Computed values

crystal	symmetry	case	observed	method	remark	result
monoclinic Ni4MoTi3Si4	Pm, no. 6	neutral titanium monovacancy (VTi) (site 2 of 3), 24-atom cell	-	BLYP	-	DOS within ~0.4 eV of EF 0.590 states/eV per atom
tetragonal AuPt3Sr2Ge4	P-4m2, no. 115	-	-	DFT-r2SCAN	-	DOS within ~0.4 eV of EF 0.409 states/eV per atom
HgZnSTe	P-4m2	Cl substituting for Te (next to 4 Hg), 1 in 8	-	DFT-HSE06	-	calculated largest energy gap near the Fermi level 0.595 eV; calculated energy separation between the highest filled and lowest empty states 0.000 eV
orthorhombic GaZn3Cu(110)	Cmcm, no. 63	8.1 Å film	-	DFT-r2SCAN	-	average nearest-neighbor distance 2.514 Å; z_max − z_min of the slab's atomic positions 7.009 Å; shortest nearest-neighbor distance 2.479 Å
tetragonal YLaP2	P4/mmm, no. 123	substitutional gadolinium impurity at the yttrium site (GdY), 1 in 8	-	MACE-MPA-0 (machine-learned potential)	-	substitution energy E_sub 0.02 eV
Mn2GeO4 (manganese(II) orthogermanate)	-	(010) film, about 14 Å thick, with Mg for the outermost Mn	-	DFT-HSE06	doubtful	E_vac − E_CBM 3.18 eV
rhombohedral Zr3HfSe8	R-3m, no. 166	neutral hafnium on the zirconium site (HfZr), 24-atom cell, from the pure elements	-	PET-OMAD-S+D3(BJ) (machine-learned potential)	-	formation energy E_f 0.05 eV
Mg2YCu2Ge2	R-3m	-	-	DFT-r2SCAN	-	DOS within ~0.4 eV of EF 0.201 states/eV per atom
cubic BiAuPdPt	F-43m, no. 216	substitutional lead impurity at the bismuth site (PbBi), 1 in 8	-	DFT (LDA)	doubtful: it includes the strain energy of another functional's geometry	substitution energy E_sub -0.01 eV
cubic InPd2Gd	Fm-3m, no. 225	substitutional calcium impurity at the gadolinium site (CaGd), 1 in 8	-	DFT-PBEsol	-	a-axis lattice constant 6.725 Å; ⟨d⟩ from the doped site to its 8 NNs 2.946 Å; ΔV_atom/V_atom -0.201 %
hexagonal Rh3ZrGe2	P63/mmc, no. 194	-	-	DFT-PBEsol	-	formation energy from the elements -0.81 eV/atom
RhPt3In	Cmcm	(001) surface, 7.9 Å film	-	DFT-r2SCAN	-	surface energy 1.83 J/m²
monoclinic GaPd6Ca2(001)	C2/m, no. 12	11.7 Å film	-	DFT-r2SCAN	-	surface energy 1.02 J/m²
LiLuC2O6	R-3	In substituting for Lu, 1 in 4	-	DFT-HSE06	-	calculated largest energy gap near the Fermi level 6.024 eV; calculated energy separation between the highest filled and lowest empty states 6.024 eV
cubic MgBa2H6(111)	Fm-3m, no. 225	9.2 Å film	-	rev-vdW-DF2	doubtful: it includes the strain energy of another functional's geometry	surface energy 0.41 J/m²
TaRhCuGa	F-43m	-	-	DFT-HSE06	-	calculated Eg (direct) 1.475 eV
BaTiH4	R-3m	(11-20) surface, 3.4 Å film	-	PBEsol+DMFT	-	maximum PM-phase persistent d-shell moment 1.323 μ_B; largest instantaneous d-shell moment m_inst 1.939 μ_B; mass enhancement factor 2.692
Ga2RaBr6	-	sheet	-	DFT-HSE06	-	E_vac − E_CBM 2.96 eV
monoclinic CaSe2O5 (calcium pyroselenite)	C2/c, no. 15	-	CaSe2O5 (Pbca): volume 14.98 Å³/atom (diffraction)	DFT-PBEsol	-	average volume per atom 15.9 A^3/atom
triclinic BiTeSe4	P-1, no. 2	sheet, 1 layer	-	rVV10	-	E_vac − EF 5.87 eV
cubic SnSrF6	Fm-3m, no. 225	substitutional lead impurity at the tin site (PbSn), 1 in 4	-	DD-RSH-CAM	-	calculated largest energy gap near the Fermi level 11.77 eV; calculated energy separation between the highest filled and lowest empty states 11.77 eV
chalcopyrite magnesium silicon diphosphide	-	substitutional palladium impurity at the silicon site (PdSi), 1 in 16	undoped MgSiP2 (I-42d): band gap 2.2 eV	ωB97X	doubtful	calculated largest energy gap near the Fermi level 4.742 eV; calculated energy separation between the highest filled and lowest empty states 4.742 eV
rhombohedral Ir3VY2	R-3m, no. 166	substitutional tungsten impurity at the vanadium site (W_V), 1 in 4	-	DFT-HSE06	-	DOS within ~0.4 eV of EF 0.435 states/eV per atom
NdRu2Ge2	I4/mmm	-	-	DFT-HSE06	doubtful: it includes the strain energy of another functional's geometry	formation energy from the elements -0.82 eV/atom
Cs2PtF6	Fm-3m	(110) surface, 9.5 Å film	-	PBE0@PBE	-	calculated Eg 5.38 eV
hexagonal BiInAu	P63mc, no. 186	-	-	rev-vdW-DF2	-	DOS within ~0.2 eV of EF 0.450 states/eV per atom
rhombohedral Al2ZnPd4La	R-3m, no. 166	-	-	DFT-PBEsol	-	DOS within ~0.4 eV of EF 0.464 states/eV per atom
Hf2TiN2	C2/m	-	-	SCAN	-	DOS within ~0.4 eV of EF 0.406 states/eV per atom
orthorhombic Sn2CaO4	Imma, no. 74	substitutional gallium impurity at the tin site (GaSn) (6-fold site), 1 in 8	-	DFT-r2SCAN	-	a-axis lattice constant 6.193 Å; b-axis lattice constant 7.326 Å; unit-cell edge length c 9.038 Å; ⟨d⟩ from the doped site to its 6 NNs 2.035 Å; ΔV_atom/V_atom -4.807 %
triclinic Y6SbP2Se3	P-1, no. 2	-	-	mBEEF	-	DOS within ~0.4 eV of EF 0.314 states/eV per atom
tetragonal SrTiO3	I4/mcm	Rh substituting for Ti, 1 in 8	undoped SrTiO3 (perovskite, I4/mcm): band gap 3.22 eV (single crystal, 8 K, photoluminescence)	DFT-r2SCAN	-	calculated largest energy gap near the Fermi level 1.415 eV; calculated energy separation between the highest filled and lowest empty states 0.051 eV
orthorhombic SiO2 (silicon(IV) oxide)	P212121, no. 19	substitutional platinum impurity at the silicon site (PtSi) (site 1 of 2), 12.5% Pt	-	DFT-r2SCAN	-	net magnetic moment of the simulation cell (spin only) 2 μ_B; maximum local spin moment 0.799 μ_B